First-principles data

Within HSE, GaCu3Mg2 (P6_3/mmc, #194) is found to have a bulk modulus of 86 GPa.
Within LC-ωPBE, a gallium substitutional on boron (GaB) (next to 2 As and 2 Sb) in B5P2As2Sb (Imm2, #44) (substituted fraction x = 1/25) is found to have a calculated widest band gap in the vicinity of the Fermi level of 5.277 eV and a calculated E_LUMO − E_HOMO of 5.277 eV.
A neutral zinc monovacancy (VZn) (site 1 of 4) in Zn6S5Te (R3, #146) (periodic cell with 24 atoms) was studied in r²SCAN (remark: doubtful: the moment doesn't fit the electron count, so bands are partly filled on this k-mesh), where its total spin moment per cell equals 1.745 Bohr magnetons and its maximum site-projected spin moment equals 0.374 Bohr magnetons.
Within GGA-PBEsol, a (10-11)-oriented surface of Sn4NiPd2 (R-3m, #166) (t_film = 10.8 Å) is found to have a surface energy of 0.9 J m⁻².
A zinc substitutional on cobalt (ZnCo) in CuCo4Nb (F-43m, #216) (substituted fraction x = 1/16) was studied in optB88-vdW (remark: doubtful: it includes the strain energy of another functional's geometry), where its ΔE_sub equals 0.2 eV.
Within r²SCAN, Mn substituting for Mg (8-fold site) in Mg4Sc5Au (P4/mmm) (1 in 16) is found to have an electronic density of states near the Fermi level (within about 0.4 eV) of 0.849 states/eV per atom.
A neutral platinum antisite on the nickel site (PtNi) (site 3 of 3) in Ni3PtO6 (R3, #146) (periodic cell with 40 atoms) was studied in LDA, where its calculated E_LUMO − E_HOMO equals 0.000 eV.
α-Pd3Nb was studied in OFR2, where its electronic density of states near the Fermi level (within about 0.4 eV) equals 0.510 states/eV per atom.
Within HISS, a neutral antimony monovacancy (VSb) in Mn2Na3SbO6 (C2/m, #12) (periodic cell with 48 atoms) is found to have a calculated widest band gap in the vicinity of the Fermi level of 3.243 eV, a calculated E_LUMO − E_HOMO of 3.243 eV, a total spin moment per cell of 1 Bohr magnetons and a maximum site-projected spin moment of 4.467 Bohr magnetons.
Within PBEsol+DMFT, a niobium substitutional on germanium (NbGe) (site 2 of 2) in hexagonal iron monogermanide (substituted fraction x = 1/18) is found to have a largest persistent d-electron local moment in the paramagnet of 1.140 Bohr magnetons and an instantaneous d-shell moment (maximum over sites) of 1.964 Bohr magnetons.
A (100)-oriented surface of Zn3Cd3S4Se2 (C2, #5) (t_film = 12.1 Å) was studied in r²SCAN, where its calculated E_g equals 2.2 eV.
The (100) surface of CaNiRuGe2 (I-4m2) (8.0 Å film) was studied in r²SCAN+rVV10, where its electronic density of states near the Fermi level (within about 0.2 eV) equals 0.464 states/eV per atom.
Within r²SCAN+rVV10, a neutral tantalum antisite on the platinum site (Ta_Pt) (next to 8 Pt and 4 V) in Pt6VTa (P4/mmm, #123) (periodic cell with 32 atoms) is found to have an electronic density of states near the Fermi level (within about 0.4 eV) of 0.665 states/eV per atom, a spin polarization near E_F of 46.04 %, a total spin moment per cell of 9.817 Bohr magnetons and a maximum site-projected spin moment of 2.134 Bohr magnetons.
Within vdW-DF2, V3Te2 (I4/mmm) is found to have an electronic density of states near the Fermi level (within about 0.4 eV) of 0.715 states/eV per atom.
A lanthanum substitutional on calcium (LaCa) in calcium-intercalated graphite (CaC6) (substituted fraction x = 1/8) was studied in HSE, where its electronic density of states near the Fermi level (within about 0.4 eV) equals 0.174 states/eV per atom.
A (110)-oriented surface of Cu3PdPt2 (P4/mmm, #123) (t_film = 3.9 Å) was studied in GGA-PBEsol, where its electronic density of states near the Fermi level (within about 0.2 eV) equals 1.207 states/eV per atom.
Ca3PBrCl2 (P4/mmm, #123) was studied in vdW-DF2, where its Hill shear modulus equals 26.23 GPa, its isotropic Young's modulus in the Voigt–Reuss–Hill (VRH) scheme equals 64.60 GPa, its ω_max(Γ) of the simulation cell equals 264.3 cm-1, its alloy formation enthalpy from the Pm-3m parent compounds Ca3PBr3 and Ca3PCl3 equals 4.168 meV/atom, its Poisson's ratio (Hill) equals 0.232 and its v_L (polycrystal) equals 5.466 km/s.
Within r²SCAN+SOC, Au4PtSc5 (P4/mmm, #123) (remark: doubtful: it includes the strain energy of another functional's geometry) is found to have a ΔE_f of -1.0 eV atom⁻¹.
Within GGA-PBEsol, a phosphorus substitutional on selenium (PSe) (3-fold site) in HfTlSe2Cl (P2_1/m, #11) (substituted fraction x = 1/16) is found to have a calculated widest band gap in the vicinity of the Fermi level of 0.695 eV and a calculated E_LUMO − E_HOMO of 0.000 eV.
Within HSEsol, Sn5Co2La4 (C2/m, #12) is found to have a volume of 25 Å³ per atom.
Ti2RuCoSi2 (Pmn21) was studied in GGA-PBEsol, where its electronic density of states near the Fermi level (within about 0.4 eV) equals 0.703 states/eV per atom, its Hill shear modulus equals 91.32 GPa, its isotropic Young's modulus in the Voigt–Reuss–Hill (VRH) scheme equals 237.9 GPa, its Poisson's ratio (Hill) equals 0.303, its v_L (polycrystal) equals 7.097 km/s and its v_t (polycrystal) equals 3.774 km/s.
Within GGA-PBEsol, ZnRh2B (Cmcm, #63) is found to have a volume of 12 Å³ per atom.
A (11-20)-oriented surface of VMoCr2N4 (P-6m2, #187) (t_film = 6.9 Å) was studied in GGA-PBEsol (remark: doubtful), where its surface energy equals 2.8 J m⁻².
Within HSE, a (11-20)-oriented surface of BaGeOsO6 (P312, #149) (t_film = 7.7 Å) is found to have an IP of 6.7 eV.
A mercury substitutional on zinc (HgZn) in ZnCs3H5 (I4/mcm, #140) (substituted fraction x = 1/4) was studied in LDA (remark: doubtful: it includes the strain energy of another functional's geometry), where its ΔE_sub equals 0.6 eV.
A neutral Ge vacancy (next to 1 Mo, 5 Si and 4 W) in W3MoGe4Si4 (P4mm) (48-atom cell, from the pure elements) was studied in r²SCAN, where its ΔE_f equals 1.7 eV.
A (010) film of Li2PbO3 (about 14 Å thick) was studied in vdW-DF-cx, where its calculated E_g^dir equals 1.060 eV.
When FeAsO4 (P21/c) is measured, the ordered moment is 4.01 μB (for Fe, 4.2 K, time-of-flight neutron powder diffraction). Within r²SCAN, monoclinic iron(III) arsenate (remark: not the ground state) is found to have a maximum site-projected spin moment of 3.973 Bohr magnetons.
InPt2Ca (P6_3/mmc, #194) was studied in SevenNet-0 (machine-learned potential), where its lowest zone-centre optic mode frequency (negative when imaginary) equals 38.05 cm-1.
ordered Cd0.8Hg0.2S0.4Se0.6 (Cm, #8) was studied in PET-MAD-S 1.6 (machine-learned potential), where its Hill shear modulus equals 14.72 GPa, its isotropic Young's modulus in the Voigt–Reuss–Hill (VRH) scheme equals 40.36 GPa, its ω_max(Γ) of the simulation cell equals 276.2 cm-1, its alloy formation enthalpy from the Cm parent compounds Cd5S2Se3 and Hg5S2Se3 equals 2.578 meV/atom, its Poisson's ratio (Hill) equals 0.371 and its v_L (polycrystal) equals 3.535 km/s.
A (100)-oriented surface of MoTa4 (I4/m, #87) (t_film = 18.2 Å) was studied in HSE, where its vacuum work function equals 4.0 eV.
A neutral lanthanum monovacancy (VLa) (next to 2 S, 1 Sb and 3 Se) in La4SbSe2S (Imma, #74) (32-atom supercell, elemental reference states) was studied in SevenNet-0 (machine-learned potential), where its ΔE_f equals 2.2 eV.